Ba2Ca2Cd2AsPBi2 (Cm, #8)
functional: PBEsol
volume: 30 Å³ per atom

LiH3S2 (C2/m)
functional: r²SCAN+D3(BJ)
volume: 16 Å³ per atom

Ni4Au3 (I4/mmm)
functional: PET-OMat-S (machine-learned potential)
volume: 14 Å³ per atom

KSn2S4 (Cm)
functional: PBEsol
volume: 29 Å³ per atom

CaMg2Au3 (P4/mmm, #123)
functional: r²SCAN
volume: 19 Å³ per atom

ScBi2SbTe6 (Pm, #6)
functional: r²SCAN+D3(BJ)
volume: 33 Å³ per atom

Ir4PtAl5 (P4/mmm, #123)
functional: PBEsol
volume: 14 Å³ per atom

RhAsSe (P2_13, #198)
functional: SCAN0
volume: 17 Å³ per atom

Hf5Zn2Ga (I4/mmm, #139)
functional: HSE06
volume: 19 Å³ per atom

CoPdAs6 (C2/m)
functional: PBEsol
volume: 18 Å³ per atom

Ta2Nb (P-3m1, #164)
functional: SCAN
volume: 18 Å³ per atom

YBi3Mo4N12 (C2, #5)
functional: r²SCAN
volume: 16 Å³ per atom

Nb2V2C3 (C2/m, #12)
functional: PBEsol
volume: 11 Å³ per atom

BiSbWO6 (Cm, #8)
functional: PET-OMAD-S (machine-learned potential)
volume: 14 Å³ per atom

YSc2S3 (P-3m1, #164)
functional: MACE-MPA-0 (machine-learned potential)
volume: 19 Å³ per atom

GeS2 (P2_1/c, #14)
functional: rVV10
volume: 25 Å³ per atom
expt.: GeS2 (I-42d): volume = 22.88 Å³/atom (diffraction)

ScAsS3 (P21/m)
functional: PET-MAD-S 1.6+D3(BJ) (machine-learned potential)
volume: 21 Å³ per atom

Au4InSnSb2 (I4/mmm, #139)
functional: r²SCAN
volume: 23 Å³ per atom

Ca2RuSi2 (C2/m)
functional: PET-MAD-S 1.6 (machine-learned potential)
volume: 21 Å³ per atom

CoNiCu2 (P3m1, #156)
functional: r²SCAN
volume: 11 Å³ per atom

Cd4SeTeS2 (Amm2, #38)
functional: PBEsol
volume: 28 Å³ per atom

GeP (P-3m1, #164)
functional: MACE-MPA-0+D3(BJ) (machine-learned potential)
volume: 20 Å³ per atom
expt.: GeP (C2/m): volume = 20.75 Å³/atom (90 K, diffraction)

PdAg5 (Cmmm, #65)
functional: PBEsol
volume: 16 Å³ per atom

WO3 (Pm-3m, #221)
functional: SOGGA
volume: 14 Å³ per atom
expt.: WO3 (P21/c): volume = 13.24 Å³/atom (diffraction)